Within DFT-r2SCAN, Ca2AuAg in #123 is found to have a lattice parameter a of 5.127 Å, a c lattice constant of 3.666 Å, a density of 6.635 g/cm³ and an average distance from each atom to its closest neighbor of 3.151 Å. In3Al2AsSb4 in #160 was studied in DFT-r2SCAN, where its lattice parameter a equals 4.467 Å, its c lattice constant equals 54.60 Å, its density equals 5.071 g/cm³, its average distance from each atom to its closest neighbor equals 2.673 Å, its shortest Al nearest-neighbour distance equals 2.459 Å and its longest Al–neighbour distance in the first coordination sphere equals 2.711 Å. Within DFT-HSE06, Sr2Bi2O2S3 in C2/m is found to have a lattice parameter a of 13.14 Å, a b-axis length of 3.975 Å, a c lattice constant of 9.558 Å, a density of 5.820 g/cm³, an average distance from each atom to its closest neighbor of 2.393 Å and a conventional unit cell angle β of 124.5 °. Mn3Mo in #71 (biaxially strained by -2.4% in the (001) plane) was studied in DFT-PBEsol, where its lattice parameter a equals 2.982 Å, its b-axis length equals 3.882 Å, its c lattice constant equals 8.052 Å, its density equals 9.293 g/cm³, its average distance from each atom to its closest neighbor equals 2.447 Å and its shortest Mo nearest-neighbour distance equals 2.447 Å. Within DFT-r2SCAN, Ti2Mo in #139 is found to have a lattice parameter a of 3.216 Å, a c lattice constant of 9.539 Å, a density of 6.454 g/cm³ and an average distance from each atom to its closest neighbor of 2.693 Å. Ba2TiNbO6 in #225 (at 2 gigapascals) was studied in DFT-r2SCAN, where its lattice parameter a equals 8.068 Å, its density equals 6.468 g/cm³, its average distance from each atom to its closest neighbor equals 2.180 Å, its shortest Ti nearest-neighbour distance equals 2.010 Å, its longest Ti–neighbour distance in the first coordination sphere equals 2.010 Å and its volume change equals -1.074 %. When Mn2FeMoO6 (R3) is measured, a = 5.25, c = 13.835 Å (295 K). Within DFT-PBEsol, Mn2FeMoO6 in #146 (remark: doubtful) is found to have a lattice parameter a of 4.937 Å, a c lattice constant of 14.20 Å, a density of 5.944 g/cm³ and an average distance from each atom to its closest neighbor of 1.962 Å. Within DFT-r2SCAN, Ru2AlSi in #225 is found to have a lattice parameter a of 5.869 Å, a density of 8.451 g/cm³, an average distance from each atom to its closest neighbor of 2.541 Å, a shortest Ru nearest-neighbour distance of 2.541 Å and a longest Ru–neighbour distance in the first coordination sphere of 2.541 Å.